Calculated properties

DFT (PBEsol) predicts that SnGe3O8 in Immm has a volume per atom of 10.1 Å³ per atom.
r2SCAN+rVV10 gives N substituting for C (site 1 of 6) in HfTaC2 in Cm (16.7% N) an electronic density of states near the Fermi level (within about 0.4 eV) of 0.263 states/eV per atom.
DFT (PBEsol) predicts that a (100) slab of W<sub>2</sub>MoSi<sub>6</sub> in #12 (11.8 Å film) has an E<sub>vac</sub> − E<sub>F</sub> of 4.87 eV.
MACE-MPA-0 (machine-learned potential) predicts that FeCoNi in #12 (remark: without LO-TO splitting) has an ω<sub>max</sub>(Γ) of 256 cm-1.
BLYP gives the O<sub>N</sub> defect (site 2 of 2) in δ-molybdenum mononitride in #186 (1 in 16) (remark: doubtful: it includes the strain energy of another functional's geometry) a substitutional energy of -1.26 eV.
DFT (PBEsol) predicts that a neutral As interstitial in GaAlPAs in Pmm2 (32-atom cell, from the pure elements) has a formation enthalpy of 3.40 eV.
DFT (PBEsol) predicts that ordered CuIn<sub>0.5</sub>Al<sub>0.5</sub>O<sub>2</sub> in #164 has an ε<sub>s</sub> of 9.5.
PBE+U gives the F<sub>O</sub> defect (site 1 of 4) in ordered Zr<sub>0.5</sub>Ti<sub>0.5</sub>O<sub>2</sub> in #12 (1 in 24) a calculated maximum gap around the Fermi energy of 3.091 eV and a calculated highest occupied to lowest unoccupied eigenvalue gap of 0.000 eV. In experiments on undoped Zr0.5Ti0.5O2 (alloy, Pbcn), the band gap is 3.65 eV (diffuse reflectance at room temperature).
DFT (PBE) gives a (100) slab of chalcostibite copper antimony disulfide in #62 (9.2 Å film) a mean NN distance of 2.356 Å, a film thickness measured between the outermost atomic centers of 7.825 Å and a shortest interatomic distance d<sub>min</sub> of 2.218 Å.
DFT-LDA gives a sheet of NbOI2 in C2 (1 layer) a CBM depth below vacuum of 4.75 eV.
PW91 predicts that InAg<sub>2</sub>AuO<sub>2</sub> in #11 (remark: doubtful: it includes the strain energy of another functional's geometry) has a formation energy referenced to the Pmma phases of InAu<sub>3</sub>O<sub>2</sub> and InAg<sub>3</sub>O<sub>2</sub> of -24.16 meV/atom.
DFT (PBEsol) gives a (100) slab of KAgTe in #129 (9.4 Å film) a mean NN distance of 2.942 Å, a film thickness measured between the outermost atomic centers of 7.349 Å and a shortest interatomic distance d<sub>min</sub> of 2.737 Å.
DFT-LDA gives the F<sub>H</sub> defect (next to 2 Ga, 2 H and 1 Zr) in ZrGaH<sub>3</sub> in #15 (1 in 18) an electronic density of states near the Fermi level (within about 0.4 eV) of 0.203 states/eV per atom.
DFT (PBE) predicts that P substituting for N in NiN2O6 in Pa-3 (1 in 8) has a total magnetization of the cell of 8.003 Bohr magnetons and a largest local spin magnetic moment μ<sub>spin</sub> of 1.593 Bohr magnetons.
r2SCAN meta-GGA gives ordered AgAl<sub>0.5</sub>In<sub>0.5</sub>W<sub>2</sub>O<sub>8</sub> in #3 a conduction-band effective mass of 3.19 m0.
DFT (PBEsol) gives NbWC<sub>2</sub> in #123 a volume per atom of 10.6 Å³ per atom.